Simulation summary

## ZnHfN$_2$ (I$\bar{4}$2d, #122), +2.4% biaxial strain in (001), no Poisson relaxation
HSE06 results
computed VBM–CBM gap: 3.32 eV

## Sr$_2$PtSe (P4/mmm, #123), at the lattice parameters of Ba$_2$PtSe
HSE06 results
computed VBM–CBM gap: 1.74 eV

## MgHfAu$_2$ (Fm$\bar{3}$m, #225), at the lattice parameters of MgHfPd$_2$
LAK results
computed VBM–CBM gap: 0.00 eV

## Ca$_2$AlNbO$_6$ (I4/m, #87)
HSE06 results
computed VBM–CBM gap: 4.96 eV

## TiWAu (P-3m1)
HSE06 results
computed VBM–CBM gap: 0.00 eV

## GaAl3P3Sb (Cm), -1% uniaxial strain along [010]
HISS results
computed VBM–CBM gap: 1.33 eV

## Zn3Ru (P63/mmc)
SOGGA results
computed VBM–CBM gap: 0.00 eV

## RhIr (P$\bar{3}$m1, #164)
PBEsol+DMFT results
computed VBM–CBM gap: 0.00 eV

## NbPdZn2 (P4/mmm)
OFR2 results
remark: doubtful: it relaxed to a cell whose proportions differ from the given one's by over 8%
computed VBM–CBM gap: 0.00 eV

## SnGe (P$\bar{3}$m1, #164), (0001) in-plane biaxial strain of +0.8%
HSE06 results
computed VBM–CBM gap: 0.00 eV

## HfNb$_2$C$_2$N (P3m1, #156)
r2SCAN-L results
computed VBM–CBM gap: 0.00 eV

## CrTaF$_6$ (Fm$\bar{3}$m, #225)
HSE06 results
remark: doubtful
computed VBM–CBM gap: 0.45 eV

## LaGe$_5$ (Immm, #71)
LDA results
computed VBM–CBM gap: 0.00 eV
experimental value: band gap 0 eV (a metal, no gap)

## Ga2Te3 (C2/m)
HSE06+D3(BJ) results
computed VBM–CBM gap: 0.73 eV
experimental value: Ga2Te3 (sphalerite, F-43m): band gap 1.35 eV (298 K)

## BaRh$_2$Cu$_3$ (P6/mmm, #191)
optB88-vdW results
computed VBM–CBM gap: 0.00 eV

## GaAlBAs$_3$ (P3m1, #156), under an applied pressure of 5 GPa
HSE06 results
computed VBM–CBM gap: 1.23 eV

## TaHfSi (Fmmm, #69)
LDA results
computed VBM–CBM gap: 0.00 eV

## Ag$_4$Zn$_2$Si$_2$Se$_3$S$_5$ (P1, #1), uniaxially strained by +1.5% along [100]
evGW@r2SCAN results
computed VBM–CBM gap: 2.78 eV

## Hg6S2TeSe3 (P1)
optB86b-vdW results
computed VBM–CBM gap: 0.00 eV

## Na$_4$AuIBrCl (P2/m, #10), under uniaxial strain of +1.6% in the [001] direction, other dimensions fixed
LDA results
computed VBM–CBM gap: 2.31 eV

## bismuth oxysulfide (Pnnm, #58), uniaxially strained by +1% along [001]
RS-DDH results
computed VBM–CBM gap: 1.51 eV

## FrKBr$_2$ (R$\bar{3}$m, #166)
HSE06 results
computed VBM–CBM gap: 5.11 eV

## Zn$_4$SSe$_2$Te (I$\bar{4}$2m, #121), uniaxially strained by -1% along [001]
r2SCAN0+SOC results
computed VBM–CBM gap: 3.25 eV

## Pt$_5$Al$_3$ (Cmmm, #65)
MN12-SX results
computed VBM–CBM gap: 0.00 eV

## As1 Br1 Cd2 (I-42d)
PBEsol+D3 results
computed VBM–CBM gap: 0.61 eV

## In3GaSe3S (Cm)
HISS results
computed VBM–CBM gap: 1.71 eV

## Y4Au3Zn (P4/mmm)
r2SCAN results
computed VBM–CBM gap: 0.00 eV

## Sn$_3$Pt$_2$S$_8$Se$_2$ (P3m1, #156), uniaxially strained by -1.5% along [11$\bar{2}$0]
HSE06+D3(BJ) results
computed VBM–CBM gap: 0.94 eV

## NbAl2Mn3 (P4/mmm)
HSE06 results
computed VBM–CBM gap: 0.00 eV

## lanthanum niobate (Cmc2$_1$, #36)
r2SCAN results
computed VBM–CBM gap: 3.43 eV
experimental value: LaNbO4 (monoclinic fergusonite, C2/c): band gap 4.35 eV (powder, UV-vis diffuse reflectance)

## rubidium hafnium chloride (R$\bar{3}$, #148)
PBEsol results
computed VBM–CBM gap: 4.03 eV

## Cd$_2$InAl$_3$O$_8$ (R$\bar{3}$m, #166)
B3PW91 results
computed VBM–CBM gap: 3.83 eV